Computed values

According to r²SCAN+rVV10, PaSb2 (space group P4/nmm) has an E_f of -0.6 eV/atom.

According to r2SCAN, Ti3ZnN (space group Cmcm) has a r2SCAN plasma frequency of 3.25 eV, a ρ(300 K) for 8 nm × 8 nm wire from r2SCAN of 28.9 μΩ-cm, a ρ_ph(77 K) from Ziman's formula with r2SCAN of 4.48 μΩ-cm, a τ_Drude (300 K, r2SCAN) of 10.5 fs, a r2SCAN phonon-limited TCR at 300 K of 0.401 % per K and a ρ_max/ρ_min over crystal directions of 6.02.

According to r²SCAN+rVV10, the (001) surface of BaAg2SiS4 (space group I222) has a surface energy of 0.5 J/m^2.

At the r2SCAN level, thiospinel Ni2CoS4 (space group Fd-3m) shows an rms Fermi velocity of 3.27 10⁵ m/s, an ω_p (E ∥ a) of 2.69 eV, a Drude plasma frequency for E ∥ b of 2.69 eV and a c-axis plasma frequency of 2.69 eV.

According to an optimally tuned hybrid (PBE-based, with a spin-orbit correction), Ga2GeTe (space group I-42d) has a computed optimally tuned hybrid-functional separation between the lowest direct gap and the fundamental gap of 0.00 eV.

According to r2SCAN, ordered Hf0.25Ti0.75B2 (space group P6/mmm) has a volume of 9 Å³/atom.

According to r2SCAN, HoMn2Si2 (space group I4/mmm) (remark: 4f moments left out) has a largest site-resolved magnetic moment of 2.35 Bohr magnetons, a μ_0M_s of 0.00 T, a magnitude of the spin polarization at the Fermi level of 0.00 % and a magnetic energy difference ΔE = E_other − E_FM (lowest-energy other order) of -30 meV per magnetic atom. Measurements on it find a saturation moment per atom of 1.33 μB (ThCr2Si2 type, powder, 4.2 K, at 20 kOe, Faraday method).

According to DD-r²SCANH with spin-orbit coupling, Al6Ge5 (space group R-3c) has a bandgap difference (lowest direct − fundamental, DD-r2SCANH) of 0.31 eV.

According to Boltzmann equation in r²SCAN, SnTaO3 (space group C2) has a ratio of coherence conductivity κ_c to total lattice thermal conductivity κ_L at 300 K (BTE with the r2SCAN functional) of 7.00 % and a ⟨Γ/ω⟩ (phonon BTE, r2SCAN, 300 K) of 2.90 %.

According to r2SCAN, Y5SbTe4 (space group I4/mmm) has an E_f of -1.5 eV/atom.

According to r2SCAN, Li2Au6In (space group P42/mnm) has a G-modulus of 30 GPa and an E of 81 GPa.

According to r²SCAN+rVV10, the (010) surface of CaGe (space group Cmcm) has a surface energy of 0.7 J/m^2.

At the r²SCAN+rVV10 level, Sn5O6 (space group P21/c) shows a conduction-band density of states effective mass of 1.17 m_0, a DOS effective mass m_d* for holes of 1.74 m_0, a closest approach in energy of the next band to the lowest conduction band in the vicinity of the CBM of 0.06 eV, an effective electron mass m_n* in the direction of lowest mass of 0.30 m_0, an electron effective mass in the heaviest direction of 1.50 m_0 and an energy separation between the CBM and the opposite-spin conduction band edge of 0.00 eV.

At the HSE06 level, CuGa3As2Te2 (space group P-4m2) shows a minimum vertical separation between the two lowest conduction bands near the CBM (HSE06, up to 5 eV) of 0.56 eV.

According to r2SCAN, Na2HgSiTe4 (space group I-4) has a density of 4.59 g/cm3, an energy above the convex hull of competing phases of 39 meV per atom and a cohesive energy of 2.57 eV/atom.

According to r²SCAN+U with independent particles and r²SCAN+U's gap, at long wavelengths, β-FeMoO4 (space group C2/m) has a zero-frequency birefringence at the independent-particle level of 0.021 and an independent-particle refractive index in the long-wavelength limit of 2.21.

According to Boltzmann equation in r²SCAN, La3Cu3Sb4 (space group I-43d) has a ratio of coherence conductivity κ_c to total lattice thermal conductivity κ_L at 300 K (BTE with the r2SCAN functional) of 11.37 %, a ratio of maximum to minimum directional lattice thermal conductivity at 300 K from the Boltzmann transport equation with the r2SCAN functional of 1.00, a κ_lat along the lowest-conductivity axis (T = 300 K, r²SCAN) of 2.42 W m⁻¹ K⁻¹, a ⟨Γ/ω⟩ (phonon BTE, r2SCAN, 300 K) of 1.06 % and a Tr(κ_L)/3 at 300 K from DFT (r2SCAN) and the Boltzmann transport equation of 2.42 W m⁻¹ K⁻¹. As measured, La3Cu3Sb4 (I-43d) has a thermal conductivity of 2.5 W/(m K) (300 K, less the electrons' part).

According to r²SCAN+rVV10, ordered Hg0.2Cd0.8Te (space group R3m) has a phononic thermal conductivity κ_ph parallel to the crystallographic a axis at 300 K from the BTE at the r2SCAN level of 1.53 W m⁻¹ K⁻¹, a BTE-calculated b-direction phonon thermal conductivity κ_ph at 300 K in r2SCAN of 1.53 W m⁻¹ K⁻¹, a lattice contribution to the c-axis thermal conductivity at 300 K from Boltzmann transport theory at the r2SCAN level of 1.03 W m⁻¹ K⁻¹, a phonon mean free path at 50% cumulative lattice thermal conductivity at 300 K (BTE, r2SCAN) of 25.6 nm, a directionally averaged lattice thermal conductivity κ_l at 300 K for a monoisotopic composition (Peierls–Boltzmann equation, r2SCAN) of 1.37 W m⁻¹ K⁻¹ and a r2SCAN BTE 4ph share of heat-carrying phonon scattering at T = 300 K of 38.1 %.

At the r2SCAN level, La5Pb3P (space group P63/mcm) shows a G-modulus of 30 GPa and an E of 76 GPa.

According to r²SCAN+rVV10, the (001) surface of LiBeAs (space group P4/nmm) has a VBM depth below vacuum of 3.3 eV.

At the r2SCAN level, Co5Ni7 (space group Cmmm) shows a density of 9.24 g/cm3, an energy above the convex hull of competing phases of 19 meV per atom, a cohesive energy of 4.66 eV/atom and an electronic DOS g(E_F) of 0.79 per eV per atom.

According to PBEsol, Hf3GaO (space group Cmcm) has an E_f of -1.3 eV/atom.

At the HSE06 level, ordered Mg0.5Hg0.5SiP2 (space group I-4) shows a computed minimum vertical gap between the valence and conduction bands of 2.21 eV, a density of 4.02 g/cm3 and an energy above the convex hull of competing phases of -5 meV per atom.

According to r²SCAN+rVV10, La2PbSi2 (space group Cmmm) has a magnetic moment of 0.0 μB/atom.